PET-MAD-S 1.6 (machine-learned potential) run on Ga3AlAs3Sb (Pmm2, #25) finished: cell volume per atom = 24.2 Å³/atom
DFT (PBE) run on MgZnO2, (001) film, about 11 Å thick, with Hg for the outermost Zn finished: work function = 3.48 eV
DFT (PBE) run on orthorhombic InLaO3 finished: lattice parameter a = 6.011 angstrom, b-axis lattice constant = 8.347 angstrom, unit-cell edge length c = 5.770 angstrom; vs experimental value: a = 5.933, b = 8.22, c = 5.712 Å (powder XRD, on the paper's own axes)
PET-OMat-S (machine-learned potential) run on Ti2MoSi6 (C222), (001) surface, 19.4 Å film finished: specific surface energy = 1.71 J/m^2
DFT (r2SCAN) run on NbTaK2O6 (P4/mmm, #123) finished: cell volume per atom = 12.9 Å³/atom
PW91 run on SiGe5N8 (Pm, #6), neutral vacant N site (site 4 of 8), 28-atom simulation cell (remark: doubtful: the moment doesn't fit the electron count, so bands are partly filled on this k-mesh) finished: total spin moment per cell = 0.529 μB, highest spin magnetic moment among all atomic sites = 0.054 μB
DFT (PBE) run on GaAl2P2As (P3m1), Hg substituting for Al (next to 3 As and 1 P), 1 in 8 (remark: doubtful) finished: total spin moment per cell = 0.419 μB, highest spin magnetic moment among all atomic sites = 0.047 μB
PET-OMat-S (machine-learned potential) run on Cu5PtNi2Co4 (Pmm2, #25) finished: cell volume per atom = 11.7 Å³/atom
PET-OMat-S (machine-learned potential) run on MgHgSeTe (R3m) finished: bulk modulus B_0 = 38 GPa
DFT (r2SCAN) run on GeSi5 (I-4m2, #119), (100) slab, hydrogen-terminated film, 3.9 Å thick finished: E_vac − E_CBM = 2.85 eV
SCC-DFTB (tight binding) run on beta-tin Si (I41/amd, #141), (001) slab, t_film = 10.6 Å (remark: doubtful) finished: DOS within ~0.2 eV of E_F = 0.461 states/eV per atom
DFT (PBE) run on In2GaAl2Sb5 (Imm2) finished: enthalpy of formation = -0.14 eV/atom
DFT (PBE) run on CdCl2-type CoCl2, nanosheet, 1L finished: IP = 6.15 eV
DFT (PBEsol) run on Pd2Se2TeS (P21, #4) finished: reciprocal of the direction-averaged inverse hole effective mass = 0.817 m_e
MACE-MPA-0+D3(BJ) (machine-learned potential) run on CaSrPCl (P4/mmm, #123) finished: isotropic shear modulus μ (Hill approximation) = 30.27 GPa, Young's modulus E in the Hill approximation = 74.74 GPa, elastic constant C11 = 76.51 GPa, elastic constant C12 = 30.59 GPa, elastic constant C13 = 16.24 GPa, elastic constant C33 = 154.6 GPa
DFT (PBE) run on LiGeSi (R3m, #160) finished: enthalpy of formation = -0.06 eV/atom
DFT (PBE) run on CdZnGe2O6 (R3) finished: density ρ = 6.212 g/cm3, mean nearest-neighbour (NN) spacing = 1.951 angstrom, lattice parameter a = 5.132 angstrom, unit-cell edge length c = 14.74 angstrom, average nearest-neighbor distance around Ge (CN = 6) = 1.938 angstrom
vdW-DF-C09 run on Sn3MgO4 (I4mm, #107), nanosheet, number of layers: 2 finished: cleavage energy E_cl = 0.55 J/m^2
DFT (PBE) run on GaAl3P4 (P-43m, #215) finished: computed E_gap = 1.62 eV
HSE06@PBE run on InKTe2 (I4/mcm, #140), (101) slab, t_film = 11.3 Å finished: E_vac − E_CBM = 3.30 eV
PBEsol+D3(BJ) run on Ti2O3 (R-3c, #167), (0001) slab, t_film = 9.2 Å finished: specific surface energy = 2.44 J/m^2
PET-OMat-S+D3(BJ) (machine-learned potential) run on ZnCl2 (R-3m) finished: cell volume per atom = 21.3 Å³/atom; vs experimental value: ZnCl2 (P21/c): volume = 25.10 Å³/atom (diffraction)
DFT (PBE) run on rutile MgF2 (P42/mnm, #136), neutral H interstitial, 24-atom simulation cell (remark: doubtful) finished: highest spin magnetic moment among all atomic sites = 0.608 μB
PBE+D3 run on BiCuOTe (P4/nmm, #129) finished: computed E_gap = 0.00 eV; vs experimental value: band gap = 0.4 eV (approximate value)
DFT (PBE) run on Sn4Au, slab model of the (001) surface, thickness of about 10 Å, with substitution of the outermost Sn by In finished: mean nearest-neighbour (NN) spacing = 2.793 angstrom, height difference Δz between the highest and lowest atoms = 8.395 angstrom, nearest-neighbor distance between a substituted site and the rest of the film = 2.775 angstrom
r²SCAN+D3(BJ) run on KRb3Se2Br6Cl6 (R3m) finished: enthalpy of formation = -1.30 eV/atom
DFT (r2SCAN) run on Co2GeSi (P21, #4), neutral vacant Co site (next to 6 Co, 3 Ge and 4 Si), 32-atom simulation cell, with respect to the elemental phases (remark: doubtful: it includes the strain energy of another functional's geometry) finished: E_f = 0.85 eV
DFT (PBEsol) run on CaSrSi (Pnma, #62), (010) slab, t_film = 7.3 Å finished: E_vac − E_CBM = 2.92 eV
revPBE run on Mo (Im-3m, #229), (111) slab, t_film = 6.4 Å (remark: doubtful: it includes the strain energy of another functional's geometry) finished: specific surface energy = 3.14 J/m^2; vs experimental value: Mo (Im-3m): mean surface energy = 1.96 J/m² (at melting point)
PBE+D3(BJ) run on GaAl2In9Te3Se9 (P31m, #157) finished: enthalpy of formation = -0.43 eV/atom
DFT (PBE) run on WSiC2 (P3m1), (11-20) surface, 4.6 Å film finished: DOS within ~0.2 eV of E_F = 0.421 states/eV per atom
DFT (PBEsol) run on AgLaO2 (R-3m, #166), (11-20) slab, t_film = 3.8 Å finished: mean nearest-neighbour (NN) spacing = 2.047 angstrom, slab thickness between the outermost nuclei = 1.665 angstrom, minimum interatomic distance = 1.990 angstrom